First-principles data

Crystal	Space group	measured	Theory	Remark	Result
tau-boride Co20Al3B6	-	ordered moment = 0.6 μB (for Co, thermomagnetic measurement), saturation moment per atom = 0.462 μB (tau (Cr23C6 type), per Co atom, extrapolated to 0 K and infinite field)	PBEsol	-	maximum on-site magnetic moment 1.12 μ_B; saturation magnetisation μ_0M_s 0.73 T; absolute value of the spin polarization at EF 55 %; magnetic energy difference ΔE = E_other − EFM (lowest-energy other order) 33 meV per magnetic atom
lithium lanthanum manganese oxide (LiLa2MnO6)	R-3, No. 148	-	r²SCAN+U	-	maximum on-site magnetic moment 2.54 μ_B; saturation magnetisation μ_0M_s 0.20 T; absolute value of the spin polarization at EF 100 %; magnetic energy difference ΔE = E_other − EFM (lowest-energy other order) 33 meV per magnetic atom
cubic VFeSb	-	-	r²SCAN	-	maximum on-site magnetic moment 1.81 μ_B; saturation magnetisation μ_0M_s 0.00 T; absolute value of the spin polarization at EF 97 %
barium chromium molybdenum telluride (BaCrMoTe4)	P-1, No. 2	-	r²SCAN	the magnetic order is undecided	maximum on-site magnetic moment 3.57 μ_B; saturation magnetisation μ_0M_s 0.19 T; absolute value of the spin polarization at EF 59 %; magnetic energy difference ΔE = E_other − EFM (lowest-energy other order) 0.0 meV per magnetic atom
magnesium manganese nitride (MgMnN2)	I-4, No. 82	-	r²SCAN	-	maximum on-site magnetic moment 2.81 μ_B; saturation magnetisation μ_0M_s 0.00 T; absolute value of the spin polarization at EF 0.00 %; magnetic energy difference ΔE = E_other − EFM (lowest-energy other order) -16.8 meV per magnetic atom
intermetallic Co2Ru5	Cmcm, No. 63	-	r²SCAN	the magnetic order is undecided	maximum on-site magnetic moment 2.10 μ_B; saturation magnetisation μ_0M_s 0.51 T
yttrium platinum titanium telluride (YPtTiTe5)	P21/m, No. 11	-	r²SCAN+rVV10	the magnetic order is undecided	maximum on-site magnetic moment 1.14 μ_B; saturation magnetisation μ_0M_s 0.05 T; absolute value of the spin polarization at EF 46 %; magnetic energy difference ΔE = E_other − EFM (lowest-energy other order) 0.0 meV per magnetic atom
intermetallic Ti3Mn5Al	Ama2, No. 40	-	r²SCAN	the magnetic order is undecided	maximum on-site magnetic moment 3.08 μ_B; saturation magnetisation μ_0M_s 0.34 T; absolute value of the spin polarization at EF 2 %
La4Mn3AlSi4B12	C222, No. 21	-	r²SCAN	-	maximum on-site magnetic moment 3.49 μ_B; saturation magnetisation μ_0M_s 0.00 T; absolute value of the spin polarization at EF 0.00 %; magnetic energy difference ΔE = E_other − EFM (lowest-energy other order) -92 meV per magnetic atom
BaFeSn	Cmcm	-	r²SCAN	the magnetic order is undecided	maximum on-site magnetic moment 3.08 μ_B; saturation magnetisation μ_0M_s 0.36 T; absolute value of the spin polarization at EF 23 %; magnetic energy difference ΔE = E_other − EFM (lowest-energy other order) 0.0 meV per magnetic atom
YZn2MoO6	P1	-	r²SCAN	-	maximum on-site magnetic moment 0.82 μ_B; saturation magnetisation μ_0M_s 0.02 T; absolute value of the spin polarization at EF 55 %; magnetic energy difference ΔE = E_other − EFM (lowest-energy other order) -13 meV per magnetic atom
chromium manganese cobalt boride (CrMn2Co3B3)	Pmma, No. 51	-	r²SCAN	-	maximum on-site magnetic moment 2.82 μ_B; saturation magnetisation μ_0M_s 1.48 T; absolute value of the spin polarization at EF 45 %; magnetic energy difference ΔE = E_other − EFM (lowest-energy other order) 66 meV per magnetic atom